Computed values

Calculations on TiZrHf2O8 (No. 21) with PBEsol yield a volume of 13 Å³/atom.

With SevenNet-0+D3(BJ) (machine-learned potential), we obtain for M'-yttrium tantalate (No. 13) a volume of 12 Å³/atom. As measured, YTaO4 (P2/c) has a volume of 12.22 Å³/atom (diffraction).

Calculations on zero-dimensional perovskite tetracesium lead hexabromide (No. 167) with PET-OMAD-S (machine-learned potential) yield a volume of 41 Å³/atom. When Cs4PbBr6 (R-3c) is measured, the volume is 42.74 Å³/atom (293 K, diffraction).

Calculations on hexagonal indium nitride with r2SCAN+D4 yield a volume of 16 Å³/atom. Experiment gives it a volume of 15.39 Å³/atom (diffraction).

Calculations on α-cristobalite silica (No. 92) (+2% uniaxial strain along [001]) with PBEsol (remark: doubtful) yield a volume of 15 Å³/atom. When unstrained SiO2 (P41212) is measured, the volume is 14.35 Å³/atom (diffraction).

Calculations on PtGe (platinum monogermanide) (No. 216) with PET-MAD-S 1.6 (machine-learned potential) yield a volume of 22 Å³/atom. Measurements on PtGe (Pnma) find a volume of 16.08 Å³/atom (diffraction).

Calculations on CoNiIn2 (P4/mmm) (-0.8% biaxial strain in the (001) plane) with PBEsol yield a volume of 15 Å³/atom.

With PBE, we obtain for Fe4Hf3Ge4 (No. 71) a volume of 15 Å³/atom.

Calculations on LaAlO3 (P3m1) with LDA yield a volume of 13 Å³/atom. As measured, LaAlO3 (Pm-3m) has a volume of 11.08 Å³/atom (diffraction).

With PET-OMat-S (machine-learned potential), we obtain for Al5Ru3Mo3 (No. 8) (-1.2% biaxial strain in the (001) plane) a volume of 15 Å³/atom.

With PBE+D3, we obtain for zinc-blende gallium phosphide (No. 216) (+0.8% biaxial strain in the (001) plane) a volume of 21 Å³/atom. In the lab, unstrained GaP (F-43m) shows a volume of 20.24 Å³/atom (diffraction).

Calculations on ZnNiLa2O6 (No. 148) with MACE-MPA-0 (machine-learned potential) yield a volume of 12 Å³/atom.

Calculations on PbBi2RuO6 (Pmm2) (at 4 GPa) with PBEsol yield a volume of 15 Å³/atom.

With PBE, we obtain for WSiC2 (No. 186) (+1.5% uniaxial strain along [11-20]) a volume of 12 Å³/atom.

Calculations on Ga3Zr (No. 139) with PBEsol yield a volume of 17 Å³/atom. Measurements on it find a volume of 17.21 Å³/atom (diffraction).

Calculations on Al3Pt5 (No. 55) (+1.2% biaxial strain in the (001) plane) with MEAM (force field) yield a volume of 14 Å³/atom.

With PET-MAD-S 1.6+D3(BJ) (machine-learned potential), we obtain for In4N3Cl3 (No. 8) (+0.5% biaxial strain in the (001) plane) a volume of 20 Å³/atom.

With PBE, we obtain for ReBaO3 (No. 221) (+0.5% biaxial strain in the (111) plane) a volume of 13 Å³/atom.

With r²SCAN, we obtain for α-germanium a volume of 23 Å³/atom. Experimentally, it has a volume of 22.63 Å³/atom (298 K, diffraction).

Calculations on NbBiC2 (No. 186) with rev-vdW-DF2 yield a volume of 19 Å³/atom.

Calculations on Sn2Cu3Ag3 (No. 160) with PW91 yield a volume of 18 Å³/atom.

Calculations on GaIn3N4 (No. 160) with r²SCAN yield a volume of 15 Å³/atom.

With PBEsol, we obtain for Al2Ni5Pt (No. 166) (at 2 GPa) a volume of 12 Å³/atom.

With LDA, we obtain for ZnMgTe2 (No. 166) a volume of 24 Å³/atom.